r2SCAN predicts that Cs3Cu5O4 (space group P21/c) has a volume of 23.0 Å³/atom. When it is measured, the volume is 23.04 Å³/atom (diffraction).
r2SCAN gives Zn4Tm8Ba5O21 (space group I4/m) a volume of 13.7 Å³/atom. As measured, Zn4Tm8Ba5O21 (I4/m) has a volume of 13.96 Å³/atom (diffraction).
r2SCAN gives Zn3La4Si5 (space group P-6m2) a volume of 22.2 Å³/atom.
r2SCAN+rVV10 predicts that LiGeVTe3 (space group P21/m) has a volume of 25.3 Å³/atom.
r2SCAN+U gives Pu2Ba3LiO9 (space group P1) a volume of 15.5 Å³/atom.
r2SCAN predicts that Cu3TiSe4 (space group P-43m) has a volume of 22.3 Å³/atom.
r2SCAN predicts that Sn4Au2Ba (space group P42/mnm) has a volume of 26.5 Å³/atom.
r2SCAN+rVV10 gives BiZnCs2H (space group P21/m) a volume of 36.1 Å³/atom.
r2SCAN gives OsFr4O6 (space group R-3c) a volume of 24.0 Å³/atom.
r2SCAN predicts that CaCoC (space group P21/c) has a volume of 14.3 Å³/atom.
r2SCAN+U predicts that FeMnNa2O4 (space group P2/m) has a volume of 10.6 Å³/atom.
r2SCAN gives Al6Cu3Rh (space group Pnnm) a volume of 14.7 Å³/atom.